Simulation summary

Compound & Symmetry & System & Theory & Remark & Result & experiment \\
\hline
MoP & Pnma & - & DFT (r2SCAN) & - & density of states N(E) averaged over approximately E$_F$ ± 0.2 eV 0.461 states/eV per atom & - \\
cubic VC & - & - & DFT-PBEsol & without LO-TO splitting & highest phonon wavenumber at q = 0 (without LO–TO splitting) 573 cm^-1 & - \\
Cd$_2$AsI & R3m & - & DFT-PBE & - & Hill shear modulus 5.91 GPa; isotropic Young's modulus in the Voigt–Reuss–Hill (VRH) scheme 15.70 GPa; elastic tensor component C$_{11}$ 50.62 GPa; elastic tensor component C$_{12}$ 27.30 GPa; elastic tensor component C$_{13}$ 4.37 GPa; elastic tensor component C$_{33}$ 11.09 GPa & - \\
AgBiSe2 & P3m1 & on the lattice of AuBiSe2 & PBE+D3(BJ) & - & mean nearest-neighbour (NN) spacing 2.605 Å; ⟨d⟩ from the Ag site to its 3 NNs 2.532 Å & - \\
Ni2AgSn & Fm-3m & -3% uniaxial strain along [111] & PET-MAD-S 1.6 (machine-learned potential) & - & E$_{strained}$ − E$_{unstrained}$ 8.369 meV/atom; uniaxial stress σ (positive in tension) -6.577 GPa & - \\
HfTa2Nb2N5 & I4mm & +0.75% biaxial strain in the (001) plane & DFT-PBEsol & doubtful & shortest N–neighbor distance in the first coordination shell 2.141 Å & - \\
Ba$_3$Al$_2$Sn$_2$ & Immm & under biaxial strain of +0.8% in the (001) plane & DFT-PBEsol & - & average volume per atom 35 A^3/atom & unstrained Ba3Al2Sn2 (Immm): volume = 35.41 Å³/atom (diffraction) \\
ordered Cd$_{0.5}$Zn$_{0.5}$S & R3m & - & DFT-PBEsol & - & energy per atom referenced to the P3m1 structure -0.89 meV/atom & - \\
Cu2InGaO4 & P-3m1 & -2.4% uniaxial strain along [1-100] & DFT-PBEsol & - & avg. transverse strain ε$_T$ 0.671 % & - \\
Nb$_4$C$_3$N & Pm$\bar{3}$m & - & DFT-PBE & doubtful: it includes the strain energy of another functional's geometry & ΔH$_f$ -0.7 eV per atom & - \\
ordered Sn$_{0.4}$Ge$_{0.3}$Si$_{0.3}$ & R3m & - & DFT-PBE & - & ΔH$_f$ 0.2 eV per atom & - \\
nickeline (NiAs) & - & under biaxial strain of -0.8% in the (0001) plane & DFT-PBE & - & average volume per atom 14 A^3/atom & unstrained NiAs (P63/mmc): volume = 14.07 Å³/atom (diffraction) \\
CaF2-type CoSi$_2$ & - & - & MACE-MPA-0 (machine-learned potential) & - & bulk elastic modulus 194 GPa & CoSi2 (Fm-3m): bulk modulus = 158 GPa (298 K, 660 Å film on Si(100), from fitted C11 and C12, Brillouin scattering) \\
GeSb$_2$Se$_4$ & - & 2D sheet, under an in-plane biaxial strain of -2% & rev-vdW-DF2 & doubtful & E$_{vac}$ − E$_{VBM}$ 5.7 eV & - \\
NiTiF$_6$ & Fm$\bar{3}$m & - & PET-OMat-S (machine-learned potential) & - & Hill shear modulus 38.23 GPa; isotropic Young's modulus in the Voigt–Reuss–Hill (VRH) scheme 100.3 GPa; elastic tensor component C$_{11}$ 202.5 GPa; elastic tensor component C$_{12}$ 32.26 GPa; elastic tensor component C$_{44}$ 20.87 GPa & - \\
Co$_3$NiSi$_8$ & Cmmm & - & PET-OMat-S (machine-learned potential) & - & ΔH$_f$ -0.4 eV per atom & - \\
MgZn2O3 & P63mc & +2% biaxial strain in the (10-10) plane & rigid-ion Morse (force field) & - & average volume per atom 12 A^3/atom & - \\
galena (PbS) & Fm-3m & -0.75% uniaxial strain along [001] & DFT-PBEsol & - & lowest zone-center optical phonon frequency (negative if imaginary) 72.44 cm^-1 & - \\
CePdGa6 & P4/mmm & -3% biaxial strain in the (100) plane & DFT-PBEsol & - & average volume per atom 18 A^3/atom & - \\
NbWO$_4$ & P$\bar{6}$m2 & under biaxial strain of +1.5% in the (0001) plane & PBE+D3(BJ) & - & average volume per atom 12 A^3/atom & - \\
ordered Si$_{0.5}$Ge$_{0.5}$ & P$\bar{6}$m2 & at a pressure of 2 GPa & DFT-PBE & - & relative change in volume ΔV/V$_0$ -2.492 % & - \\
LiBiO$_3$ & R$\bar{3}$ & - & DFT (r2SCAN) & - & average volume per atom 12 A^3/atom & - \\
SrCaRu$_2$O$_6$ & Amm2 & - & DFT-PBEsol & - & cell parameter a 7.308 Å; lattice parameter b 3.181 Å; unit cell dimension c 9.815 Å; density 6.199 g/cc; mean nearest-neighbour (NN) spacing 2.067 Å; shortest O–neighbor distance in the first coordination shell 1.933 Å & - \\
cubic Rb$_2$PtI$_6$ & - & under biaxial strain of +1.5% in the (001) plane & hybrid DFT (HSE06) & - & theoretical band gap 1.2 eV & unstrained Rb2PtI6 (Fm-3m): optical gap = 1.33 eV (powder) \\